First-principles data

Task: estimate the HSE06+D3(BJ) result for AgC4P3 (Ima2, #46).
Answer: computed Eg (direct) 0.482 eV and median optical transition energy E_med 1.696 eV

Task: estimate the r²SCAN+D3(BJ) result for hafnium zirconium tantalum sulfide (HfZrTaS6) (P3m1, #156) (P = 2 GPa).
Answer: relative change in volume ΔV/V0 -4.651 %

Q: What does rev-vdW-DF2 give for HgI (mercurous iodide) (I4/mmm, #139) (P = 1 GPa)?
A: The mh* (harmonic average over directions) is 0.418 mₑ.

Q: What does r²SCAN give for inverse perovskite InLa3N (remark: without LO-TO splitting)?
A: The maximum zone-center phonon frequency (no LO-TO splitting) is 294 cm-1.

Q: What does SCAN give for B4NPAs2 (P-4m2, #115)?
A: The mh* (harmonic average over directions) is 0.280 mₑ and the median optical transition energy E_med is 6.706 eV.

Task: estimate the r²SCAN+SOC result for Au2Ag6Bi intermetallic (Immm, #71) (applied [100]–[001] shear of +0.75%) (remark: doubtful).
Answer: DOS within ~0.2 eV of EF 0.252 states/eV per atom

Task: estimate the AM05 result for calcium copper oxide (CaCuO2) (P21/m, #11) (P = 2 GPa).
Answer: DOS within ~0.2 eV of EF 0.257 states/eV per atom

Task: estimate the PBEsol+DMFT result for C16H28CuN2O2 (C2/c) (-0.75% biaxial strain in the (100) plane).
Answer: computed energy gap 2.38 eV

Q: What does MS2 give for MgAgAs-type PtTiGe?
A: The conduction-band effective mass is 0.58 mₑ.

When unstrained YN (Fm-3m) is measured, the smallest direct gap is 1.45 eV (powder, optical absorption edge).
Q: What does GW (G₀W₀@r²SCAN) give for rock-salt YN (Fm-3m) (-1.6% biaxial strain in the (110) plane)?
A: The computed Eg (direct) is 1.100 eV.

Task: estimate the HSE06@PBE result for a two-dimensional (2D) nanosheet of Sn3S4Se2 (+3% equibiaxial in-plane strain).
Answer: E_vac − E_VBM 6.92 eV

Q: What does PET-OMAD-S (machine-learned potential) give for Cd5Mg2STe6 (Cm, #8)?
A: The compression modulus is 40 GPa.

Q: What does EAM (force field) give for TiAu3 (Pmmn)?
A: The volume is 17.6 Å³/atom.

Task: estimate the SevenNet-0 (machine-learned potential) result for WRu2Ni3Al4 intermetallic (P4mm, #99).
Answer: G_Hill 48.19 GPa, VRH-averaged elastic modulus E 134.2 GPa, elastic tensor component C11 228.8 GPa, elastic tensor component C12 187.2 GPa, elastic tensor component C13 192.8 GPa and elastic tensor component C33 276.6 GPa

Q: What does PET-MAD-S 1.6 (machine-learned potential) give for V2PdAuS4 (P312)?
A: The volume is 16.4 Å³/atom.

Q: What does SevenNet-l3i5 (machine-learned potential) give for Pb4SnCGe4 (I-4m2, #119)?
A: The lowest optical phonon frequency at Γ (imaginary shown as negative) is 20.45 cm-1.

Q: What does GGA-PBEsol give for UO3 (uranium trioxide) (P6/mmm, #191)?
A: The compression modulus is 219 GPa.

Task: estimate the GGA-PBEsol result for lutetium copper oxide (Lu3CuO6) (P-1, #2) ([010] axis strained uniaxially by +1.5%).
Answer: computed energy gap 0.41 eV

Q: What does vdW-DF-cx give for strontium hafnium titanium oxide (Sr3HfTiO7) (I4mm, #107) ((110) in-plane biaxial strain of +1.5%)?
A: The computed Eg (direct) is 2.065 eV.

Q: What does TPSS give for CsBaHgBi (F-43m)?
A: The formation enthalpy is -0.57 eV/atom.

Q: What does GGA-PBEsol give for CaSbAsO6 (P312, #149)?
A: The formation enthalpy is -1.94 eV/atom.

Q: What does HSE give for Mg3PdGa2Al3 intermetallic (P-62m, #189)?
A: The lowest optical phonon frequency at Γ (imaginary shown as negative) is 114.9 cm-1.

Q: What does SevenNet-0 (machine-learned potential) give for K6H2ClF3 (Cm, #8)?
A: The G_Hill is 10.09 GPa, the VRH-averaged elastic modulus E is 25.69 GPa, the Poisson's ratio (Voigt–Reuss–Hill average) is 0.273, the longitudinal wave velocity of the polycrystalline aggregate is 4.042 km s⁻¹, the polycrystalline transverse sound velocity is 2.260 km s⁻¹ and the Debye temperature from elastic wave velocities is 263.2 K.

Task: estimate the GGA-PBEsol result for lutetium selenide (Lu6Se5) (C2/m, #12) ((001) in-plane biaxial strain of -0.8%).
Answer: DOS within ~0.4 eV of EF 0.515 states/eV per atom, energy difference ΔE with respect to the unstrained lattice 1.041 meV/atom and average of the two in-plane principal stresses (tension taken as positive) -0.821 GPa